HSE06 predicts that InAl2P2As in I-4m2 (-1.5% biaxial strain in the (110) plane) has a calculated band gap of 2.06 eV.

WC predicts that Ba2AlTaO6 (barium aluminum tantalate) in Fm-3m, No. 225 (under an applied pressure of 15 GPa) has a calculated band gap of 3.70 eV.

PBEsol gives Be4IrGa in F-43m, No. 216 a calculated band gap of 0.27 eV.

HSE06 gives Zr2PdZn in P4/mmm, No. 123 a calculated band gap of 0.00 eV.

r²SCAN0 predicts that ordered InAs0.4Sb0.6 in R3m, No. 160 (under biaxial strain of -0.75% in the (11-20) plane) has a calculated band gap of 0.63 eV. In the lab, unstrained InAs0.4Sb0.6 (alloy, F-43m) shows an optical gap of 0.1 eV (298 K, approximate composition of gap minimum; may be raised by Moss-Burstein shift, optical absorption).

HSE06 gives MnCo5P in P4/mmm, No. 123 a calculated band gap of 0.00 eV.

HISS gives stannite-type Cu2HgSnS4 (uniaxially strained by +2% along [110], zero transverse strain) a calculated band gap of 1.30 eV. In experiments on unstrained Cu2HgSnS4 (I-42m), the band gap is 0.83 eV (powder, UV/Vis/NIR diffuse reflectance).

rSCAN predicts that cubic perovskite cesium cadmium chloride ((001) in-plane biaxial strain of +4.5%, no out-of-plane cell relaxation) has a calculated band gap of 2.04 eV. In experiments on unstrained CsCdCl3 (P63/mmc), the optical gap is 4.75 eV (optical absorption).

HSE06+D3(BJ) predicts that SiTe2 (silicon ditelluride) in Ibam, No. 72 (under biaxial strain of +0.75% in the (001) plane) has a calculated band gap of 0.34 eV.

PBEsol predicts that B5N2As2Sb in R3m, No. 160 has a calculated band gap of 0.00 eV.

HSE06 gives SnSO in P21212 a calculated band gap of 0.00 eV.

HSE06 predicts that Ba2SrRuO6 in I4/m, No. 87 (remark: not the ground state; doubtful) has a calculated band gap of 0.69 eV.